Formula & Symmetry & Case & Functional & Remark & Result & lab value \\
\hline
GaCr₂C & P6₃/mmc & - & optB86b-vdW & - & bulk modulus B0 178 GPa & bulk modulus = 188 GPa (powder, synchrotron XRD in a diamond anvil cell to 50 GPa) \\
SbF₃ & Ama2 & - & HSE06 & - & unit-cell parameter a 7.170 Å; lattice parameter b 7.728 Å; cell length c 5.168 Å & a = 7.26, b = 7.46, c = 4.95 Å (diffraction, on the paper's own axes) \\
Heusler SnZrNi₂ & - & - & PBE+D3 & - & V/N 15.2 Å^3/atom & volume = 15.45 Å³/atom (diffraction) \\
stephanite (Ag₅SbS₄) & - & with r2SCAN cell and atomic positions & HSE06 & - & computed minimum direct energy gap 1.56 eV & band gap = 1.62 eV (stephanite, powder, diffuse reflectance spectroscopy) \\
Ca3WO6 & P21/c & - & HSEsol & - & unit-cell parameter a 5.485 Å; lattice parameter b 5.764 Å; cell length c 9.615 Å; ∠(a, c) 124.49 degrees & a = 5.546, b = 5.809 Å (powder X-ray diffraction, on the paper's own axes) \\
pyrite-type NiSe₂ & - & - & r²SCAN+D4 & - & ΔEf -0.35 eV per atom & formation enthalpy = -115.5 kJ/mol (298.15 K, direct reaction calorimetry) \\
sulvanite Cu3NbSe4 & P-43m & - & RPBE & - & computed bandgap energy 1.40 eV & band gap = 2.13 eV (optical) \\
cubic Laves phase Ir₂La & - & - & r²SCAN+D3 & - & V/N 18.8 Å^3/atom & volume = 18.92 Å³/atom (diffraction) \\
rock-salt LiH & - & - & vdW-DF-cx & - & V/N 8.2 Å^3/atom & volume = 8.45 Å³/atom (diffraction) \\
B11 AgZr & P4/nmm & - & revPBE & - & V/N 20.7 Å^3/atom & volume = 19.85 Å³/atom (diffraction) \\
SnBaS₂ & P2₁/c & - & vdW-DF-cx & - & ΔEf -1.40 eV per atom & - \\
stolzite (WPbO₄) & - & - & optB88-vdW & - & computed minimum direct energy gap 3.38 eV & optical gap = 4.3 eV (exciton peak from polarized reflectivity) \\
WAg₂O₄ & Pnn2 & - & PBE0 & - & ΔEf -1.28 eV per atom & WAg2O4 (phase not stated): formation enthalpy = -965.71 kJ/mol \\
paraelectric SbSI & - & - & HSEsol, Reuss's bound, as under hydrostatic pressure & - & bulk modulus B0 15 GPa & - \\
B1 LaN & - & - & vdW-DF3-opt2 & - & unit-cell parameter a 5.276 Å & a = 5.305 Å (powder) \\
ZrCuCsS₃ & Cmcm & - & BLYP & - & V/N 26.2 Å^3/atom & - \\
CdI2-type VCl₂ & - & - & r²SCAN+D4 & in its own antiferromagnetic order & net spin moment 0.00 μ_B/atom & - \\
sillenite Bi₁₂SiO₂₀ & - & - & revTPSS & - & computed minimum direct energy gap 2.77 eV & - \\
MoBr₃ & Pmmn & - & rVV10 & - & V/N 28.8 Å^3/atom & volume = 28.53 Å³/atom (diffraction) \\
Eu & Im3̄m & - & rev-vdW-DF2 & - & spin magnetic moment μS on the europium atom 7.03 μB & Eu (bcc, Im-3m): ordered moment = 5.9 μB (for Eu, helicoidal structure) \\
Tl-2212 (Cu₂CaBa₂Tl₂O₈) & - & - & HSE06+D3 & - & computed bandgap energy 1.13 eV & - \\
Cu₃YBa₂O₇ & Pmmm & - & RPBE & - & V/N 14.2 Å^3/atom & volume = 13.24 Å³/atom (diffraction) \\
rock-salt MgS & Fm-3m & - & vdW-DF3-opt2 & - & ΔEf -1.56 eV per atom & formation enthalpy = -1.793 eV/atom (298.15 K) \\
mullite-type Fe₄Bi₂O₉ & - & - & PBE+U & - & spin magnetic moment μS on the iron atom 3.85 μB; spin magnetic moment μS on the oxygen atom 0.17 μB & ordered moment = 3.52 μB (single crystal, for Fe, 15 K, single-crystal neutron diffraction) \\
CdGdCsSe₃ & Cmcm & using the r2SCAN-rVV10 relaxed structure & HSE06 & - & computed minimum direct energy gap 3.11 eV & band gap = 2.54 eV (single crystal, (001) face) \\
zinc-blende HgSe & - & - & HSE06+D3 & - & polycrystalline shear modulus G 14.8 GPa; orientation-averaged Young's modulus 40.9 GPa; isotropic Poisson's ratio 0.382; elastic stiffness coefficient c11 68.1 GPa; elastic stiffness coefficient c12 52.7 GPa; elastic stiffness coefficient c13 52.7 GPa & shear modulus = 14.8 GPa (isotropic average of measured elastic constants), Poisson's ratio = 0.361 (isotropic average of measured elastic constants), C11 = 59.5 GPa (single crystal, 298 K), C12 = 44 GPa (300 K) \\
SnP₂S₆ & R3 & - & revPBE & it relaxed far from the starting structure & unit-cell parameter a 6.237 Å; cell length c 27.221 Å & a = 5.999, c = 19.424 Å (layered rhombohedral R3, hexagonal setting) \\
B2 AlPd & Pm3̄m & - & r²SCANh & - & unit-cell parameter a 3.045 Å & a = 3.05 Å (CsCl type) \\
antimonselite (Sb₂Se₃) & - & - & r2SCAN & - & longitudinal sound velocity 2.45 km/s; transverse sound speed cT 1.39 km/s; ΘD 139 K & Debye temperature = 177.1 K (calorimetric, PPMS relaxation calorimetry) \\
wurtzite BeO & P63mc & - & LDA & - & elastic stiffness coefficient c33 506 GPa; elastic stiffness coefficient c44 145 GPa; elastic stiffness coefficient c66 165 GPa & C33 = 494 GPa (bromellite), C44 = 145 GPa (from X-ray data), C66 = 163 GPa (single crystal) \\
ilmenite NiTiO3 & R-3 & - & r²SCAN+rVV10 & in its own antiferromagnetic order & net spin moment 0.00 μ_B/atom & saturation moment per atom = 0.446 μB (in a saturating field, 1.5 K, pulsed-field magnetisation) \\
cubic SnCs₂Br₆ & - & using the r2SCAN-rVV10 relaxed structure & B3LYP & - & computed minimum direct energy gap 2.61 eV & - \\